According to SevenNet-l3i5+D3(BJ) (machine-learned potential), KN3 (R-3m) (remark: without LO-TO splitting) has a highest zone-center phonon of 2183 cm⁻¹. In experiments on KN3 (I4/mcm), the highest zone-centre phonon is 2030 cm⁻¹ (powder, IR spectroscopy).

At the GGA-PBEsol level, cubic boron nitride (F$\bar{4}$3m, no. 216) (-1.5% isotropic strain within the (001) plane) (remark: without LO-TO splitting) shows a highest zone-center phonon of 1080 cm⁻¹. Experimentally, unstrained BN (F-43m) has a highest zone-centre phonon of 1054 cm⁻¹.

At the GGA-PBEsol level, rock-salt hafnium mononitride (Fm$\bar{3}$m, no. 225) (at a pressure of 12 GPa) (remark: without LO-TO splitting) shows a highest zone-center phonon of 549 cm⁻¹.

At the GGA-PBEsol level, Cu2O (Pn-3m) (at 15 GPa) (remark: without LO-TO splitting) shows a highest zone-center phonon of 760 cm⁻¹. In the lab, Cu2O (cuprite, Pn-3m) at ambient pressure shows a highest zone-centre phonon of 605 cm⁻¹ (single crystal, infrared reflectance with Kramers-Kronig transformation).